Computed values

compound & symmetry & case & experimental value & theory & remark & result \\
\hline
triclinic K2COS2·2H2O & P1 & - & - & GW (G0W0@HSE06) & - & theoretical band gap 5.82 eV \\
K2AgAsBr6 & Fm-3m & - & - & r2SCAN+rVV10 & - & formation energy -1.05 eV atom⁻¹ \\
monoclinic hafnium vanadium telluride (Hf3VTe2) & C2/m & - & - & r2SCAN+rVV10 & - & average volume per atom 22.5 A^3/atom \\
monoclinic lithium metagermanate & C2/m & - & Li2GeO3 (Cmc21): volume = 10.66 Å³/atom (diffraction) & DFT (r2SCAN) & - & average volume per atom 8.4 A^3/atom \\
cubic magnesium ruthenium arsenide (Mg4Ru7As6) & Im-3m & - & - & DFT-PBE & - & average volume per atom 15.7 A^3/atom \\
RbPF6 & R-3 & - & - & DFT (r2SCAN) & - & average volume per atom 14.2 A^3/atom \\
cubic lutetium tin carbide (Lu3SnC) & Pm-3m & - & - & DFT (r2SCAN) & - & crystal density 10.31 g/cm^3; E_compound − E_competing phases -127 meV atom⁻¹; cohesive energy Ec 5.54 eV atom⁻¹; DOS(EF) 0.40 per eV per atom \\
triclinic silver tantalum chloride (AgTaCl7) & P-1 & - & - & r2SCAN+rVV10 & - & site magnetic moment (max.) 0.37 μ_B; energy change from FM to the most stable non-FM ordering -4 meV per magnetic atom \\
orthorhombic Nb3N3Br2F & Pmmn & - & - & r2SCAN+rVV10 & - & crystal density 4.83 g/cm^3; E_compound − E_competing phases 75 meV atom⁻¹; cohesive energy Ec 5.72 eV atom⁻¹; DOS(EF) 0.26 per eV per atom \\
K3Au3Sb2 & R-3m & - & - & r2SCAN+rVV10 & - & elastic shear modulus 12 GPa; Young's modulus 31 GPa \\
NaCa2Ru3O9 & P-3c1 & - & - & DFT (r2SCAN) & the magnetic order is undecided & site magnetic moment (max.) 1.30 μ_B; magnetization 0.48 T; absolute spin polarisation at the Fermi level 100 % \\
rhombohedral iron vanadium oxide (Fe4V3O13) & R3m & - & - & r2SCAN+U & - & average volume per atom 14.3 A^3/atom \\
rhombohedral barium zirconium borate & R-3 & - & BaZr(BO3)2 (R3c): volume = 13.07 Å³/atom (diffraction) & r2SCAN+rVV10 & - & average volume per atom 12.9 A^3/atom \\
rhombohedral lutetium carbide (Lu2C) & R-3m & - & - & r2SCAN+rVV10 & - & crystal density 9.87 g/cm^3; E_compound − E_competing phases -76 meV atom⁻¹; cohesive energy Ec 6.12 eV atom⁻¹; DOS(EF) 0.43 per eV per atom \\
orthorhombic hafnium tin oxide (Hf2SnO6) & Pbcn & start: r²SCAN & - & G0W0@r2SCAN & - & minimum direct gap from r²SCAN-based G₀W₀ 6.11 eV; energy difference between the lowest direct and fundamental quasiparticle gaps (G₀W₀, r²SCAN starting point) 0.00 eV \\
rhombohedral lithium tungsten technetium oxide (Li2WTcO6) & R3 & transition: Néel & - & r2SCAN linear response & - & linear-response Curie–Weiss temperature ΘCW -304 K; spin-wave bandwidth (linear response) 40 meV; spin-wave velocity vsw from linear-response theory 27.5 km s⁻¹ \\